[DFT-LDA] Cd₃CSe (Pmmm, #47), with the lattice vectors of Cd₃CTe: calculated energy band gap = 0.0 eV
[AM05] MnFe2Pt9 (P4/mmm): net magnetic moment μ = 1.1 μ_B/atom
[DFT-LDA] HfSi2O6 (C222): V/N = 16 A^3/atom
[GGA-PBEsol] AsTe (F4̄3m, #216): electronic DOS in a window of about ±0.2 eV centered on the Fermi energy = 0.695 states/eV per atom, ⟨v_F⟩ = 7.047 10⁵ m/s, energy relative to the rock-salt phase = 401.5 meV per atom
[GGA-PBEsol] Pb₂ZnH₆ (I4/mmm, #139) (remark: without LO-TO splitting): highest optical phonon frequency at Γ = 1309 cm⁻¹
[RPBE+D3] griceite (lithium fluoride), biaxially strained by +1% in the (001) plane: V/N = 9 A^3/atom; vs measured: unstrained LiF (Fm-3m): volume = 8.17 Å³/atom (diffraction)
[SevenNet-l3i5 (machine-learned potential)] Al₂AsN (Cm, #8), (010) plane strained biaxially by +1%, remaining dimensions unchanged: E_strained − E_unstrained = 2.179 meV per atom, average in-plane normal stress (+ tensile, − compressive) = 2.156 GPa
[MACE-MPA-0 (machine-learned potential)] Pb₂TiTaO₆ (P4/mmm, #123): V/N = 13 A^3/atom
[GGA-PBE] NiCu2Zn (P4/mmm): V/N = 12 A^3/atom; vs measured: volume = 12.01 Å³/atom (diffraction)
[r2SCAN meta-GGA] Ru4Rh2CoNiAl8 (Cmmm): electronic DOS in a window of about ±0.4 eV centered on the Fermi energy = 0.394 states/eV per atom
[DFT-LDA] HfZrTi₂Se₈ (Pmm2, #25), [100]–[010] shear strain: +1.8%: calculated energy band gap = 0.0 eV
[MACE-MPA-0 (machine-learned potential)] 2H-barium manganese trioxide (P6₃/mmc, #194) (remark: not the ground state): relative energy E_rel (reference: P63cm structure) = 7.250 meV per atom
[EAM (force field)] Co₃Pb₂ (R3̄m, #166) (remark: doubtful: it relaxed to a cell whose proportions differ from the given one's by over 8%): V/N = 18 A^3/atom
[GGA-PBEsol] K₂ClBr (R3̄m, #166), biaxially strained by +0.75% in the (0001) plane (remark: without LO-TO splitting): highest optical phonon frequency at Γ = 148 cm⁻¹
[TPSS] VNiF (R3m), -1.5% biaxial strain in the (0001) plane: calculated energy band gap = 0.0 eV
[GGA-PBEsol] TiMo (R3̄m, #166), at a pressure of 6 GPa: electronic DOS in a window of about ±0.2 eV centered on the Fermi energy = 1.185 states/eV per atom, ⟨v_F⟩ = 4.362 10⁵ m/s
[MACE-MPA-0 (machine-learned potential)] Zn₂SeO (P3m1, #156): elastic stiffness c44 = 19.00 GPa, polycrystalline Poisson's ratio ν (Hill average) = 0.393, aggregate compressional wave velocity V_P = 4.182 km s⁻¹, S-wave velocity of the polycrystalline material = 1.754 km s⁻¹, θ_D from elastic constants = 226.7 K
[GGA-PBE] Li₂TaNbO₆ (P4/m, #83), at a pressure of 3 GPa: unit-cell parameter a = 5.378 Å, cell length c = 3.923 Å, volumetric mass density = 5.616 g/cm^3, nearest-neighbor distance averaged over all atoms = 2.052 Å, minimum first-shell distance around Li = 2.371 Å, maximum first-shell bond length around lithium = 2.371 Å
[GGA-PBE] VSnS4 (Cmmm), at 1.5 GPa: net magnetic moment μ = 0.2 μ_B/atom
[r2SCAN meta-GGA] L12 Pt₃Mn: electronic DOS in a window of about ±0.2 eV centered on the Fermi energy = 0.677 states/eV per atom, spin polarization near E_F = 16.74 %, maximum site-projected spin moment = 4.077 μ_B; vs measured: ordered moment = 3.6 μB (Cu3Au type, for Mn, 77 K, atomically ordered)
[GGA-PBE] tantalum metal (Ta) (Fm3̄m, #225): V/N = 19 A^3/atom; vs measured: Ta (P-421m): volume = 18.34 Å³/atom (diffraction)
[PW91] CuTaO₃ (Cmcm, #63) (remark: doubtful: it relaxed to a cell whose proportions differ from the given one's by over 8%; without LO-TO splitting): highest optical phonon frequency at Γ = 819 cm⁻¹
[MACE-MPA-0 (machine-learned potential)] In₂Al₃As₄Sb (R3m, #160), uniaxial strain ε = +0.8% along [112̄0]: V/N = 27 A^3/atom
[PET-OMat-S (machine-learned potential)] TaNbCo₄ (F4̄3m, #216): Hill shear modulus = 114.6 GPa, E_Hill = 290.8 GPa, elastic stiffness c11 = 336.3 GPa, elastic stiffness c12 = 146.1 GPa, elastic stiffness c44 = 129.8 GPa
[GGA-PBEsol] PtSi₅C₅Sn (P3m1, #156): electronic DOS in a window of about ±0.4 eV centered on the Fermi energy = 0.120 states/eV per atom
[GGA-PBEsol] HgCoO2 (R3m) (remark: not the ground state): net magnetic moment μ = 0.2 μ_B/atom
[PET-OMat-S (machine-learned potential)] trigonal tellurium (P3₁21, #152): elastic stiffness c44 = 24.03 GPa, polycrystalline Poisson's ratio ν (Hill average) = 0.293, aggregate compressional wave velocity V_P = 2.580 km s⁻¹, S-wave velocity of the polycrystalline material = 1.395 km s⁻¹, θ_D from elastic constants = 141.4 K; vs measured: C44 = 31.4 GPa (trigonal, single crystal), Poisson's ratio = 0.33 (hexagonal), longitudinal speed of sound = 2610 m/s, transverse speed of sound = 1.41 km/s (polycrystal, 98% dense, ultrasonic pulse-echo), Debye temperature = 153 K (low-temperature value)
[r²SCAN+D3(BJ)] Ge7Si (Amm2): V/N = 22 A^3/atom
[MEAM (force field)] Ni₂Cu₅ (R3̄m, #166): elastic stiffness c44 = 51.60 GPa, polycrystalline Poisson's ratio ν (Hill average) = 0.324, aggregate compressional wave velocity V_P = 5.142 km s⁻¹, S-wave velocity of the polycrystalline material = 2.626 km s⁻¹, θ_D from elastic constants = 387.6 K
[GGA-PBEsol] TiO2-II (Pbcn), -0.8% uniaxial strain along [001]: hole effective mass (harmonic mean over directions) = 1.512 m₀, E_strained − E_unstrained = 0.588 meV per atom, longitudinal stress in uniaxial tension (+) or compression (−) = -2.073 GPa; vs measured: unstrained TiO2 (anatase, I41/amd): hole mass = 0.8 m_e (298 K)
[GGA-PBEsol] HgZn₂SeTe₂ (P3m1, #156), biaxially strained by -3.6% in the (0001) plane: V/N = 27 A^3/atom
[GGA-PBE] KLaZr₂O₆ (P4/mmm, #123): elastic stiffness c33 = 319.5 GPa, elastic stiffness c44 = 68.07 GPa, polycrystalline Poisson's ratio ν (Hill average) = 0.273, aggregate compressional wave velocity V_P = 7.087 km s⁻¹, S-wave velocity of the polycrystalline material = 3.958 km s⁻¹, θ_D from elastic constants = 539.9 K